La₃NiO in Pm3̄m / DFT (PBEsol) / cell volume per atom: 23.4 Å³ per atom
Co₂Fe₉Pd in P4/mmm / SevenNet-0 (machine-learned potential) / cell volume per atom: 12.1 Å³ per atom
Nb6V7 in R-3m / hybrid DFT (HSE06) / cell volume per atom: 15.5 Å³ per atom
GeSSe₃Sn in P2₁/m / MACE-MPA-0+D3(BJ) (machine-learned potential) / cell volume per atom: 23.0 Å³ per atom
SrCd2YTe4 in P2/m / DFT (PBEsol) / cell volume per atom: 30.6 Å³ per atom
Co₃Y in R3̄m, +2.4% axial strain in the [0001] direction / MACE-MPA-0 (machine-learned potential) / cell volume per atom: 14.8 Å³ per atom [experimental value: unstrained Co3Y (R-3m): volume = 14.79 Å³/atom (diffraction)]
Heusler AlMn₂V in Fm3̄m / DFT (PBEsol) (remark: doubtful) / cell volume per atom: 11.8 Å³ per atom
AlBaLaO₄ in I4mm / hybrid DFT (HSE06) / cell volume per atom: 13.5 Å³ per atom
α-arsenic, +1.2% equibiaxial strain in (0001) / PET-OMat-S+D3(BJ) (machine-learned potential) / cell volume per atom: 21.4 Å³ per atom [experimental value: unstrained As (R-3m): volume = 21.30 Å³/atom (4 K, diffraction)]
Cd5Ir6Al in Immm / hybrid DFT (HSE06) / cell volume per atom: 16.0 Å³ per atom
Co₃HgZn₂Zr₃ in Amm2, Pm-ordered, unlike-pair fraction 50% / MACE-MPA-0 (machine-learned potential) / cell volume per atom: 16.3 Å³ per atom
GaN₂NiZr₄ in P6̄m2, +0.75% equibiaxial strain in (0001) / MACE-MPA-0 (machine-learned potential) / cell volume per atom: 15.6 Å³ per atom
AgCSc₂Sn in P4/mmm / BEEF-vdW / cell volume per atom: 18.4 Å³ per atom
AgLaPb in P6₃mc / hybrid DFT (HSE06) / cell volume per atom: 27.6 Å³ per atom
SrCu2O3 in Cmmm, +3% uniaxial strain along [001] / DFT (PBEsol) / cell volume per atom: 13.4 Å³ per atom
BrIrSe in Pmmn, under 2 GPa / r2SCAN+rVV10 / cell volume per atom: 22.1 Å³ per atom
PbHg2Te3 in P-3m1, at 2 GPa / TM / cell volume per atom: 28.2 Å³ per atom
Y6CP2S3 in C2/m / DFT (PBEsol) / cell volume per atom: 20.3 Å³ per atom
rock-salt magnesium sulfide / AFQMC / cell volume per atom: 17.4 Å³ per atom [experimental value: volume = 17.61 Å³/atom (diffraction)]
silver thioarsenate in Pmn2₁ / DFT (r2SCAN) / cell volume per atom: 22.5 Å³ per atom [experimental value: volume = 22.33 Å³/atom (diffraction)]
BaFeHO₂ in P4/mmm, all spins aligned parallel / DFT (PBEsol) / cell volume per atom: 11.5 Å³ per atom
C12H16Cl2AuN4O2 in P-1, +0.8% biaxial strain in the (001) plane / rVV10 / cell volume per atom: 10.1 Å³ per atom
TGG (Ga₅O₁₂Tb₃) / hybrid DFT (HSE06) / cell volume per atom: 11.8 Å³ per atom
NaScTe₂ in R3̄m / DFT (r2SCAN) / cell volume per atom: 29.0 Å³ per atom
La12AlSn3 in P4/mmm / MACE-MPA-0 (machine-learned potential) / cell volume per atom: 31.8 Å³ per atom
Bi₂Cs₃Rb₃ in P3m1, -0.8% equibiaxial strain in (0001) / hybrid DFT (HSE06) / cell volume per atom: 54.9 Å³ per atom
MnMoP₂ in P6₃/mmc / DFT (LDA) / cell volume per atom: 12.9 Å³ per atom
CCoMnSi₂Y₂ in Cm / DFT (PBEsol) / cell volume per atom: 15.1 Å³ per atom
BiNa₂Tl in Pmmn / PET-MAD-S 1.6 (machine-learned potential) / cell volume per atom: 28.3 Å³ per atom
C₁₂H₈AuN₅O₃ in C2, -1.5% equibiaxial strain in (001) / PET-OMat-S+D3(BJ) (machine-learned potential) / cell volume per atom: 11.1 Å³ per atom
CdPb₄Te₅ in I4/mmm / AM05 / cell volume per atom: 32.5 Å³ per atom
Ba2InBiP in P21/m, at 0.5 GPa / DFT (PBEsol) / cell volume per atom: 34.8 Å³ per atom